Simulation summary

We ran GGA-PBEsol on AlInSi2O7 in C2 and found that its Debye temperature (elastic) is 600.9 K.
We ran N12 on Nb3W5 in Pmm2 and found that its enthalpy of formation is 0.07 eV/atom.
We ran HSE06 hybrid DFT on LiHfNO in P-6m2 and found that its computed minimum direct band gap is 3.094 eV.
We ran GGA-PBEsol on BePbCd2S4 in I-42m and found that its effective mass of electrons is 0.49 m_0.
We ran r2SCAN meta-GGA on CdN6 in C2 ([100] axis strained uniaxially by -2.4%) and found that its lowest zone-center optical phonon frequency (negative if imaginary) is 52.17 cm⁻¹, its average high-frequency dielectric constant is 3.376 and its directionally averaged long-wavelength refractive index is 1.837.
When Pt7Ni2 in P-31m (at a pressure of 7.5 GPa) is calculated with GGA-PBEsol, the density of states within about 0.2 eV of the Fermi energy is 1.557 states/eV per atom, the spin polarisation near the Fermi level is -37.70 % and the highest spin magnetic moment among all atomic sites is 0.834 μB.
When InGa4PAs4 in R3m ((0001) biaxial strain, ε = +0.75%) is calculated with PET-OMAD-S+D3(BJ) (machine-learned potential), the E(ε) − E(0) is 1.045 meV atom⁻¹ and the mean biaxial stress (tension positive) is 1.013 GPa.
When BeMn4Se2Te3 in Cm (cell parameters taken from BeCd4Se2Te3) is calculated with HSE06 hybrid DFT, the computed band gap Eg is 1.62 eV.
When Hf4IrAu in P4/mmm ([001] axis strained uniaxially by +2%) is calculated with PET-OMat-S (machine-learned potential) (remark: without LO-TO splitting), the highest phonon wavenumber at q = 0 (without LO–TO splitting) is 167 cm⁻¹.
We ran r2SCAN meta-GGA on ScTiFe4 in F-43m (remark: doubtful) and found that its lowest zone-center optical phonon frequency (negative if imaginary) is 190.9 cm⁻¹.
When Ti5Ir3 in P4/mmm is calculated with HISS, the computed band gap Eg is 0.00 eV.
We ran GGA-PBEsol on Ti3Si in I4/mmm (remark: without LO-TO splitting) and found that its highest phonon wavenumber at q = 0 (without LO–TO splitting) is 337 cm⁻¹.
When Ba2TiSnSe6 in Fm-3m is calculated with HSE06 hybrid DFT, the lowest zone-center optical phonon frequency (negative if imaginary) is -101.0 cm⁻¹.
When BaCa3Se4 in P4/mmm (at 6 GPa) is calculated with r2SCAN meta-GGA, the relative change in volume ΔV/V0 is -9.797 %.
We ran r2SCAN meta-GGA on MgSnAsP in I212121 (remark: without LO-TO splitting) and found that its highest phonon wavenumber at q = 0 (without LO–TO splitting) is 338 cm⁻¹.
We ran MS1 on LiC in Immm and found that its computed minimum direct band gap is 3.863 eV.
When TaNbIn in I4mm is calculated with PET-OMat-S (machine-learned potential), the enthalpy of formation is 0.08 eV/atom.
When Li2Ga2SeSTe2 in P1 is calculated with r2SCAN meta-GGA (remark: doubtful), the effective mass of electrons is 0.30 m_0.
When RuNi2Cu in P-6m2 ([1-100] axis strained uniaxially by -1.5%) is calculated with MACE-MPA-0 (machine-learned potential), the E(ε) − E(0) is 1.915 meV atom⁻¹ and the uniaxial stress (tension positive) is -3.385 GPa.
We ran PET-OMat-S (machine-learned potential) on CoPt8 in I4/mmm (remark: without LO-TO splitting) and found that its highest phonon wavenumber at q = 0 (without LO–TO splitting) is 171 cm⁻¹.
When HfTaAl4 in F-43m is calculated with GGA-PBEsol, the enthalpy of formation is -0.31 eV/atom.
We ran GGA-PBEsol on TlHF2 in R-3m ([0001] axis strained uniaxially by -1%) and found that its E(ε) − E(0) is 0.093 meV atom⁻¹ and its uniaxial stress (tension positive) is -0.150 GPa.
When HfZrGe in P4/nmm is calculated with DFT-LDA, the density of states within about 0.2 eV of the Fermi energy is 0.551 states/eV per atom.
We ran GGA-PBEsol on Ag2In2Se3Te in C2 and found that its polycrystalline shear modulus in the Voigt-Reuss-Hill approximation is 14.23 GPa, its Hill-averaged Young's modulus is 39.06 GPa, its Poisson's ratio νH in the Hill approximation is 0.372, its longitudinal sound speed in the polycrystalline material is 3.452 km s⁻¹, its vt (polycrystal) is 1.557 km s⁻¹ and its Debye temperature (elastic) is 170.9 K.
We ran PET-MAD-S 1.6 (machine-learned potential) on K2MgGeSe4 in I-42m and found that its cell volume per atom is 27.2 Å³ per atom.
We ran vdW-DF-cx on RbPbIrH6 in F-43m and found that its cell volume per atom is 13.4 Å³ per atom.
We ran DFT-LDA on CaF2 in Fm-3m (+1.12% shear strain between [110] and [001]) (remark: without LO-TO splitting) and found that its highest phonon wavenumber at q = 0 (without LO–TO splitting) is 339 cm⁻¹. In the lab, unstrained CaF2 (fluorite, Fm-3m) shows a highest zone-centre phonon of 320 cm⁻¹ (Raman spectroscopy).
We ran GGA-PBEsol on Ir4Bi4Se3S in R3 and found that its cell volume per atom is 20.4 Å³ per atom.
We ran GGA-PBEsol on Sc4PtIr3 in I4/mmm and found that its enthalpy of formation is -1.04 eV/atom.
When CdHgZn2S4 in Cm (at a pressure of 6 GPa) is calculated with DD-r2SCANH, the computed band gap Eg is 2.60 eV.
We ran PET-OMat-S (machine-learned potential) on tetragonal YSi2 and found that its cell volume per atom is 19.3 Å³ per atom. Experiment gives YSi2 (P6/mmm) a volume of 17.53 Å³/atom (diffraction).
When RbO2Cl in Cmcm ((001) biaxial strain, ε = +1%) is calculated with DFT-LDA, the E(ε) − E(0) is 0.341 meV atom⁻¹ and the mean biaxial stress (tension positive) is 0.464 GPa.